{"formula": "ordered Bi₂Se₁.₅Te₁.₅", "sg": "#6", "xc": "MACE-MPA-0+D3(BJ) (machine-learned potential)", "G_Hill [GPa]": 12.92, "isotropic Young's modulus in the Voigt–Reuss–Hill (VRH) scheme [GPa]": 33.83}
{"formula": "hcp elemental iron", "sg": "#194", "observed": "Fe (Im-3m): Young's modulus = 212 GPa (polycrystal, 293 K, flexural resonance); Fe (α, Im-3m): shear modulus = 82 GPa (293 K)", "xc": "PET-OMat-S (machine-learned potential)", "G_Hill [GPa]": 130.1, "isotropic Young's modulus in the Voigt–Reuss–Hill (VRH) scheme [GPa]": 322.3, "elastic constant C11 [GPa]": 406.7, "elastic constant C12 [GPa]": 116.3, "elastic constant C13 [GPa]": 101.9, "elastic constant C33 [GPa]": 398.8}
{"formula": "Cd4SeTe3", "sg": "Pmm2", "xc": "LDA", "G_Hill [GPa]": 15.45, "isotropic Young's modulus in the Voigt–Reuss–Hill (VRH) scheme [GPa]": 41.82, "ν (Hill average)": 0.353, "longitudinal wave speed c_L in a polycrystal [km s⁻¹]": 3.393, "polycrystalline transverse sound velocity [km s⁻¹]": 1.615}
{"formula": "ordered CsCdI₁.₅Br₁.₅", "sg": "#166", "xc": "PBEsol", "G_Hill [GPa]": 11.66, "isotropic Young's modulus in the Voigt–Reuss–Hill (VRH) scheme [GPa]": 30.39, "elastic constant C11 [GPa]": 40.81, "elastic constant C12 [GPa]": 17.72, "elastic constant C13 [GPa]": 18.94, "elastic constant C33 [GPa]": 38.30}
{"formula": "Sn₄Ge₇Si", "sg": "#156", "xc": "PET-OMAD-S (machine-learned potential)", "G_Hill [GPa]": 24.51, "isotropic Young's modulus in the Voigt–Reuss–Hill (VRH) scheme [GPa]": 63.79, "elastic constant C11 [GPa]": 86.34, "elastic constant C12 [GPa]": 36.48, "elastic constant C13 [GPa]": 32.07, "elastic constant C33 [GPa]": 109.3}
{"formula": "dimagnesium silicide", "sg": "#225", "observed": "shear modulus = 47.6 GPa (single crystal, isotropic average of measured single-crystal elastic constants), Young's modulus = 117 GPa, C11 = 121 GPa, C12 = 22 GPa (single crystal, 298 K, adiabatic), C44 = 46.4 GPa, Poisson's ratio = 0.18", "xc": "MACE-MPA-0 (machine-learned potential)", "G_Hill [GPa]": 32.66, "isotropic Young's modulus in the Voigt–Reuss–Hill (VRH) scheme [GPa]": 80.36, "elastic constant C11 [GPa]": 98.82, "elastic constant C12 [GPa]": 25.11, "elastic constant C44 [GPa]": 30.12, "ν (Hill average)": 0.230}
{"formula": "Sn2PbSi5", "sg": "Cmm2", "xc": "MACE-MPA-0 (machine-learned potential)", "G_Hill [GPa]": 18.78, "isotropic Young's modulus in the Voigt–Reuss–Hill (VRH) scheme [GPa]": 50.67, "ν (Hill average)": 0.349, "longitudinal wave speed c_L in a polycrystal [km s⁻¹]": 4.170, "polycrystalline transverse sound velocity [km s⁻¹]": 2.007, "θ_D from the mean sound velocity [K]": 226.6}
{"formula": "BaHfInSi₂", "sg": "#65", "xc": "PET-OMAD-S (machine-learned potential)", "G_Hill [GPa]": 21.58, "isotropic Young's modulus in the Voigt–Reuss–Hill (VRH) scheme [GPa]": 57.67, "ν (Hill average)": 0.336, "longitudinal wave speed c_L in a polycrystal [km s⁻¹]": 3.555, "polycrystalline transverse sound velocity [km s⁻¹]": 1.767, "θ_D from the mean sound velocity [K]": 206.4}